Calculated properties

With PBEsol, we obtain for a lead dopant on a molybdenum site (site 4 of 4) in Mo-Co compound Mo15Co in Pm-3m, no. 221 (1 in 30) a DOS within ~0.4 eV of EF of 0.757 states/eV per atom, a DOS spin polarization near EF of -3.04 %, a net spin magnetization integrated over the cell of 3.029 μ_B and a largest on-site spin moment of 1.442 μ_B.
Calculations on the Ti-W-Mo-Al compound TiWMoAl in F-43m, no. 216 with r2SCAN yield a lattice parameter a of 6.288 Å.
With HISS, we obtain for niobium tin sulfide (Nb3SnS6) in P6322, no. 182 a DOS within ~0.4 eV of EF of 0.256 states/eV per atom.
Calculations on the (110) face of Ca-La-Zn compound CaLaZn in I4mm, no. 107 (5.1 Å film) with PBEsol yield a DOS within ~0.2 eV of EF of 1.248 states/eV per atom.
Calculations on a silicon dopant on a cobalt site in C15 NbCo2 (1 in 16) with r2SCAN yield a DOS within ~0.4 eV of EF of 1.331 states/eV per atom.
Calculations on the V-W compound V2W in C2/m, no. 12 with SevenNet-l3i5 (machine-learned potential) yield a bulk modulus B0 of 266 GPa.
With HSE06, we obtain for the (010) face of ordered Mg0.5Cd0.5O in Pmmn, no. 59 (6.7 Å film) a calculated Eg^dir of 2.967 eV.
With PBEsol, we obtain for the Sc-Pt-Zn compound ScPtZn in P-62m, no. 189 a V/N of 16.9 Å³/atom.
Calculations on a neutral Cr vacancy in a sheet of Cu2CrS4 (28-atom cell) with vdW-DF2 yield an IP of 5.87 eV.
With PBEsol, we obtain for the (100) surface of LiAgMoO4 in I-4 (5.0 Å film) an IP of 6.73 eV.
With SG4, we obtain for copper silver molybdenum telluride (CuAgMoTe4) in P222, no. 16 (remark: doubtful: it includes the strain energy of another functional's geometry) a mixing energy relative to Cu2MoTe4 and Ag2MoTe4 in the P-42m structure of -0.463 meV atom⁻¹.
Calculations on a cadmium dopant on a titanium site in cubic Laves phase TiCo2 (1 in 8) with LDA+SOC (remark: doubtful: it includes the strain energy of another functional's geometry) yield a ΔE_sub of 1.50 eV.
With PBEsol, we obtain for the (11-20) face of yttrium tin carbide (Y2SnC) in P63/mmc, no. 194 (5.4 Å film) (remark: doubtful) a DOS within ~0.2 eV of EF of 0.578 states/eV per atom.
Calculations on a neutral arsenic-on-silicon antisite in Ti2SiAs3 in P-4m2, no. 115 (48-atom cell) with r²SCAN+SOC yield a DOS within ~0.4 eV of EF of 0.317 states/eV per atom.
With PET-OMat-S+D3(BJ) (machine-learned potential), we obtain for SrAgAuSnS4 in C2, no. 5 a G_VRH of 11.10 GPa, an isotropic Young's modulus in the Voigt–Reuss–Hill (VRH) scheme of 30.28 GPa, a highest zone-center phonon frequency of the computed cell of 347.8 cm-1, a mixing energy relative to SrAu2SnS4 and SrAg2SnS4 in the I222 structure of 3.832 meV atom⁻¹, a Voigt-Reuss-Hill Poisson ratio ν_VRH of 0.364 and a polycrystalline longitudinal sound velocity of 3.056 km/s.
With HSE06, we obtain for MgY6Ru5 in C2/m a DOS within ~0.4 eV of EF of 0.449 states/eV per atom.
With PBEsol, we obtain for a chlorine dopant on an oxygen site (next to 1 Sc and 2 V) in scandium vanadium oxide (Sc2V3O8) in C2/m, no. 12 (1 in 16) (remark: doubtful: the cell isn't fully relaxed) a DOS within ~0.4 eV of EF of 0.498 states/eV per atom, a DOS spin polarization near EF of 58.88 %, a net spin magnetization integrated over the cell of 10.23 μ_B and a largest on-site spin moment of 1.407 μ_B.
As measured, USbSe (P4/nmm) has a saturation moment per atom of 0.56 μB (5 K, spontaneous moment from easy-axis magnetisation). Calculations on USbSe in P4/nmm with LDA yield a total magnetic moment per atom of 0.84 μB per atom.
Calculations on Au substituting for Pt (site 1 of 2) in Pt4Cu3 in R3 (1 in 16) with r²SCAN+SOC (remark: doubtful: it includes the strain energy of another functional's geometry) yield a ΔE_sub of 0.28 eV.
Calculations on Na5HCl4 in C2/m, no. 12 with r2SCAN yield a calculated Eg of 4.98 eV.
Calculations on a slab cut parallel to the (110) plane of cesium chromium fluoride (Cs2CrF6) (about 13 Å thick, with H for the outermost F) with HSE06 yield a calculated Eg of 0.83 eV.
With PBEsol+DMFT, we obtain for pyrite-type FeTe2 a maximum PM-phase persistent d-shell moment of 0.273 μ_B, a largest unscreened (instantaneous) d-shell local moment of 1.637 μ_B and a quasi-particle mass in units of the bare band mass of 1.510.
With BLYP, we obtain for a lanthanum dopant on a zirconium site in zirconium tungsten oxide (ZrW2O8) in Pmn21, no. 31 (1 in 4) a net spin magnetization integrated over the cell of 1 μ_B and a largest on-site spin moment of 0.206 μ_B.
Calculations on a phosphorus dopant on a selenium site (6-fold site) in potassium lead zirconium selenide (K2PbZrSe4) in P2/m, no. 10 (1 in 16) with SOGGA yield a calculated widest band gap in the vicinity of the Fermi level of 0.479 eV and a calculated highest occupied to lowest unoccupied eigenvalue gap of 0.000 eV.